First-principles data

| formula | symmetry | system | functional | remark | result | lab value |
|---|---|---|---|---|---|---|
| ZrNbNO3 | P2_1 | neutral vacant O site (next to 2 Nb and 1 Zr), periodic cell with 24 atoms | r²SCAN0 | - | calculated largest gap near EF 2.253 eV; calculated energy gap between occupied and unoccupied states 1.815 eV | - |
| ordered GeS0.125Se0.375Te0.5 | Pm | neutral vacant Ge site (site 5 of 8), periodic cell with 32 atoms | HSE06 | - | calculated largest gap near EF 0.829 eV; calculated energy gap between occupied and unoccupied states 0.000 eV | - |
| K2ZnO2 | Ibam | Ag substituting for K, 1 in 12 | MN12-SX | - | calculated largest gap near EF 2.887 eV; calculated energy gap between occupied and unoccupied states 2.887 eV | - |
| LiCa2AgCl6 | R3 | neutral Ag self-interstitial, periodic cell with 30 atoms | HSE06 | - | calculated largest gap near EF 3.557 eV; calculated energy gap between occupied and unoccupied states 0.000 eV | - |
| MgCu2SiS4 | Pmn21 | Sb substituting for Si, 1 in 4 | r²SCAN+D3(BJ)-ATM | - | calculated largest gap near EF 1.169 eV; calculated energy gap between occupied and unoccupied states 0.281 eV | undoped MgCu2SiS4 (orthorhombic, Pmn21): band gap 3.2 eV |
| FeVO4 | I-4m2 | Zr replacing vanadium, 1 out of 4 | PBEsol | - | calculated largest gap near EF 0.788 eV; calculated energy gap between occupied and unoccupied states 0.000 eV | undoped FeVO4 (P-1): optical gap 2.1 eV |
| monoclinic As2Se3 | P21/c | Hg substituting for As (site 1 of 2), 1 in 16 | HSE06+D3(BJ) | - | calculated largest gap near EF 1.537 eV; calculated energy gap between occupied and unoccupied states 0.000 eV | undoped As2Se3 (P21/c): band gap 1.85 eV |
| Fr2LiAlF6 | P-3m1 | - | PBEsol | - | calculated largest gap near EF 6.499 eV; calculated energy gap between occupied and unoccupied states 6.499 eV | - |
| HfSn2GeO8 | Cm | - | PBEsol | - | calculated largest gap near EF 2.394 eV; calculated energy gap between occupied and unoccupied states 2.394 eV | - |
| CaMgTi2O6 | R3 | Ga substituting for Mg, 1 in 4 | r²SCAN+D3(BJ)-ATM | - | calculated largest gap near EF 3.818 eV; calculated energy gap between occupied and unoccupied states 0.000 eV | - |
| Cs2LaBiSe4 | P2/m | Pb replacing Bi, 1 out of 4 | HSE06 | - | calculated largest gap near EF 2.114 eV; calculated energy gap between occupied and unoccupied states 0.000 eV | - |
| 2H-WSe2 | - | C replacing Se, 1 out of 16 | GW (G₀W₀@r²SCAN) | - | calculated largest gap near EF 0.402 eV; calculated energy gap between occupied and unoccupied states 0.402 eV | undoped WSe2 (P63/mmc): band gap 1.35 eV (295 K, optical absorption and photoresponse) |
| Cu2CdSiSe2Te2 | Fmm2 | Ag substituting for Cu, 6.25% Ag | HSE06 | - | calculated largest gap near EF 1.173 eV; calculated energy gap between occupied and unoccupied states 1.173 eV | - |
| Na2AgSbBr6 | R3 | neutral Br vacancy (site 1 of 2), 40-atom cell | LDA | doubtful | calculated largest gap near EF 0.991 eV | - |
| GaAlNSb | Cc | - | RS-DDH | - | calculated largest gap near EF 0.860 eV; calculated energy gap between occupied and unoccupied states 0.860 eV | - |
| cubic AlN | F-43m | Mo replacing Al, 1 out of 16 | r²SCAN+rVV10 | - | calculated largest gap near EF 2.270 eV; calculated energy gap between occupied and unoccupied states 0.000 eV | undoped AlN (zincblende, F-43m): band gap 5.34 eV |
| Ba2P7Br | P2_1/m | Se replacing Br, 1 out of 4 | HLE17 | - | calculated largest gap near EF 1.839 eV; calculated energy gap between occupied and unoccupied states 0.000 eV | - |
| Gd6AsO8 | P3 | middle dopant–dopant configuration | HSE06 | - | calculated largest gap near EF 0.291 eV; calculated energy gap between occupied and unoccupied states 0.229 eV; net spin magnetization integrated over the cell 86 μB; largest single-site spin moment (m_max) 6.906 μB | - |
| 2H-SnS2 | P-3m1 | Bi substituting for Sn, 1 in 9 | r²SCAN50 | doubtful: a hybrid seldom loses a moment, so this one has probably kept a false state from its start | calculated largest gap near EF 1.751 eV; calculated energy gap between occupied and unoccupied states 0.000 eV; net spin magnetization integrated over the cell 0.000 μB; largest single-site spin moment (m_max) 0.000 μB | undoped SnS2 (P-3m1): band gap 2.17 eV |
| GaS | R-3m | Ru substituting for S, 1 in 14 | rMS-RPBEl | - | calculated largest gap near EF 0.785 eV; calculated energy gap between occupied and unoccupied states 0.247 eV | GaS (3-layer polytype, R-3m): band gap 2.55 eV (film, room-temperature photoluminescence) |
| B-Nb2O5 | C2/c | - | HSE06 | - | calculated largest gap near EF 4.112 eV; calculated energy gap between occupied and unoccupied states 4.112 eV | Nb2O5 (phase not stated): band gap 3.48 eV |
| NaBa3TaO6 | R-3c | - | r²SCAN | - | calculated largest gap near EF 3.903 eV; calculated energy gap between occupied and unoccupied states 3.903 eV | - |
| rhombohedral KNbO3 | R3m | Se replacing Nb, 1 out of 9 | HSE06 | - | calculated largest gap near EF 2.292 eV; calculated energy gap between occupied and unoccupied states 1.492 eV; net spin magnetization integrated over the cell 1 μB; largest single-site spin moment (m_max) 0.149 μB | - |
| RbKNaSb | F-43m | - | LAK | - | calculated largest gap near EF 1.431 eV; calculated energy gap between occupied and unoccupied states 1.431 eV | - |
| ordered In0.125Ga0.875P | Amm2 | neutral vacant P site (site 3 of 4), periodic cell with 32 atoms | HSE06 | - | calculated largest gap near EF 0.743 eV; calculated energy gap between occupied and unoccupied states 0.000 eV | - |
| PtSSe | - | two-dimensional crystal | PBEsol | - | calculated largest gap near EF 1.456 eV; calculated energy gap between occupied and unoccupied states 1.456 eV | - |
| alpha-K3NiO2 | - | - | HSE06 | - | calculated largest gap near EF 2.693 eV; calculated energy gap between occupied and unoccupied states 2.693 eV; largest single-site spin moment (m_max) 0.932 μB | - |
| wolframite-type NiMoO4 | P2/c | Zr replacing Ni, 1 out of 4 | M06-SX | not the ground state; doubtful | calculated largest gap near EF 1.808 eV; net spin magnetization integrated over the cell 4 μB; largest single-site spin moment (m_max) 1.742 μB | undoped NiMoO4 (P2/c): band gap 1.7 eV (polycrystal, 295 K, optical reflectance edge) |
| delafossite YCuO2 | R-3m | - | HISS | - | calculated largest gap near EF 4.520 eV; calculated energy gap between occupied and unoccupied states 4.520 eV | YCuO2 (phase not stated): optical gap 3.5 eV |
| CaAl2SiO6 | Cc | Cd substituting for Al (4-fold site), 1 in 8 | r²SCAN+D3(BJ) | - | calculated largest gap near EF 3.814 eV; calculated energy gap between occupied and unoccupied states 0.569 eV | - |
| ordered SnS1.6Se0.4 | P-3m1 | - | LDA | - | calculated largest gap near EF 0.721 eV; calculated energy gap between occupied and unoccupied states 0.721 eV | SnS1.6Se0.4 (alloy, P-3m1): band gap 1.9 eV (300 K, piezoreflectance) |
| InAl2Sb3 | Pm | - | PBEsol | - | calculated largest gap near EF 0.758 eV; calculated energy gap between occupied and unoccupied states 0.758 eV | - |